Calculated properties

crystal	space group	case	expt.	functional	calculated band gap Eg [eV]
Cu3Au-type Mn3Ge	-	-	Mn3Ge (phase not stated): band gap = 0 eV (a metal, no gap)	HISS	0.00
V3W2	I4/mmm, No. 139	-	-	r2SCAN	0.00
hexagonal diamond silicon	-	(10-10) in-plane biaxial strain of +3%	unstrained Si (4-layer polytype, P63/mmc): band gap = 1.2 eV (optical transmission)	rSCAN	0.22
molybdenum diphosphide (MoP2)	Fd-3m, No. 227	-	MoP2 (orthorhombic Cmc21): band gap = 0 eV (metallic, no gap)	HSE06	0.00